With DFT (r2SCAN), we obtain for the (0 0 1) CaIn2O4 surface (P4_122) (remark: may be polar) an E_surf of 1.63 J/m^2. With DFT (r2SCAN), we obtain for K3LaIrO6 (R-3c) an atomic volume of 16.9 Å^3/atom. With DFT (r2SCAN), we obtain for MgAl2O4 (Cm) an atomic volume of 9.4 Å^3/atom. Experiment gives MgAl2O4 (Fd-3m) a volume of 9.42 Å³/atom (diffraction). With r2SCANh, we obtain for Ag16BiGa7B8O32 (I-4) a magnetic moment of 0.00 μ_B/atom. With DFT (r2SCAN), we obtain for TlGa15As16 (I-43m) a heat of formation of -0.41 eV atom⁻¹. Calculations on Hf3C2Sb2 (P-3m1) with DFT-PBEsol yield a magnetic moment of 0.00 μ_B/atom. Calculations on Mg2InAsTe2 (P63mc) with r2SCAN+rVV10 yield a modulus of rigidity of 16 GPa and a modulus of elasticity of 43 GPa. With DFT (r2SCAN), we obtain for Si7C6 (P222_1) a magnetic moment of 0.00 μ_B/atom. With r2SCAN+rVV10, we obtain for TlNbO3 (P2_1/c) a ρ of 7.65 g/cm3, an E_hull (compound itself excluded from the hull) of 11 meV atom⁻¹ and an atomisation energy per atom of 5.88 eV atom⁻¹. Calculations on CsAlSb4 (Pnma) with hybrid DFT (HSE06) yield a magnetic moment of 0.00 μ_B/atom. Calculations on IrCu3 (Pnma) with DFT (r2SCAN) yield a ρ of 12.87 g/cm3, an E_hull (compound itself excluded from the hull) of 32 meV atom⁻¹, an atomisation energy per atom of 4.67 eV atom⁻¹ and a Fermi-level density of states of 0.41 per eV per atom. Calculations on Hf2Zr4Pb2SnC4 (P-6m2) with DFT-PBEsol yield a modulus of rigidity of 82 GPa and a modulus of elasticity of 201 GPa. With r2SCAN+D4, we obtain for Ta5Se2 (I4/mmm) an atomic volume of 19.0 Å^3/atom. Calculations on LiCd2AlTe4 (Pmn2_1) with r2SCAN+rVV10 yield a modulus of rigidity of 14 GPa and a modulus of elasticity of 36 GPa. Calculations on HgInGaSe2S2 (C2) with DFT (r2SCAN) yield a bulk modulus B0 of 36 GPa. Calculations on the (0001) Bi2Te3 surface (P-3c1) with r2SCAN+D4 yield an E_surf of 0.09 J/m^2. With DFT (r2SCAN), we obtain for a helium interstitial in Sc6Ni13Pt3Si7 (R3m) an E_bind (single He interstitial) of -1.33 eV, a V(host + one He atom) − V(host) of 4.1 Å3 and a change in total magnetic moment of the cell on adding one He atom of 0.00 Bohr magnetons. Calculations on PbMgGa2O4(OH)4 (P-1) with HSE06+D3 yield a computed Eg^SOC of 3.59 eV, a ρ of 5.89 g/cm3 and an E_hull (compound itself excluded from the hull) of 22 meV atom⁻¹. Calculations on Lu3AsS3 (Pm-3m) with r2SCAN+rVV10 yield a ρ of 7.21 g/cm3, an E_hull (compound itself excluded from the hull) of 127 meV atom⁻¹ and an atomisation energy per atom of 5.75 eV atom⁻¹. Calculations on the (1 0 0) MnFeCo2Ni2GaGe surface (P-4m2) (slab: large) with RPBE yield a DFT-RPBE adsorption energy E_ads of C of 1.90 eV, a DFT-RPBE adsorption energy E_ads of O of -0.14 eV and a difference in energy of adsorption (C minus O) at the GGA-RPBE level of 2.05 eV. Calculations on HfGe2N4 (P-3m1) with DFT (r2SCAN) yield a modulus of rigidity of 81 GPa and a modulus of elasticity of 190 GPa. With r2SCAN+rVV10, we obtain for CsCdAl2As3 (Ama2) a computed energy band gap of 0.76 eV. With the study of a defect (r2SCAN, against HSE06's band edges, with one trapped carrier's self-interaction removed), we obtain for a substitutional nitrogen impurity at the oxygen site in AgPO3 (P2_1/c) a defect formation energy at mid-gap under the most favorable growth conditions of 2.23 eV. With r2SCAN, calibrated, we obtain for GaSbO3 (Pnma) (element: Sb) an antimony-121 chemical isomer shift of -5.18 mm/s.